Formula & Symmetry & System & experiment & Theory & Mean atomic volume [Å3/atom] \\
\hline
K$_{2}$NiCl$_{5}$ & I4mm & - & - & MACE-MPA-0 (machine-learned potential) & 29 \\
Mg$_{2}$SnHg$_{2}$Te$_{5}$ & R3m & - & - & MACE-MPA-0 (machine-learned potential) & 29 \\
UNi5 & F-43m & +2% biaxial strain in the (001) plane & - & GAM & 13 \\
B1 lithium hydride & - & - & volume 8.45 Å³/atom (diffraction) & r2SCAN meta-GGA & 8 \\
TiNbSb & P4/nmm & - & - & MS0 & 18 \\
YPt2NiGa4 & R-3m & - & - & r2SCAN meta-GGA & 16 \\
RhCo$_{2}$Ru$_{2}$Al$_{5}$ & P4/mmm & - & - & MACE-MPA-0 (machine-learned potential) & 13 \\
C$_{6}$H$_{18}$SSi$_{2}$ & C2/c & - & volume 10.43 Å³/atom (100 K, diffraction) & PET-MAD-S 1.6+D3(BJ) (machine-learned potential) & 10 \\
alpha-sodium azide & - & - & - & PET-OMat-S (machine-learned potential) & 15 \\
Zr$_{2}$Sn$_{3}$Se$_{10}$ & C2/m & +0.8% uniaxial strain along [010] & - & r²SCAN+D3(BJ) & 26 \\
LaNaK$_{2}$F$_{6}$ & P4/mcc, #124 & - & - & DFT (PBEsol) & 18 \\
ScAuIn$_{5}$ & P4/mmm & - & - & DFT (PBEsol) & 23 \\
Mg2Cd3S3Se2 & Imm2 & +0.5% uniaxial strain along [001] & - & HSE06 hybrid DFT & 26 \\
Ru$_{3}$Pd$_{3}$Al$_{5}$Sn & Cmm2 & +0.5% biaxial strain in the (001) plane & - & MACE-MPA-0 (machine-learned potential) & 15 \\
NaAg$_{3}$TiTe$_{4}$ & P$\bar{4}$3m & - & - & DFT (PBEsol) & 30 \\
Ti$_{6}$RuTeSe & P$\bar{6}$ & - & - & r2SCAN meta-GGA & 17 \\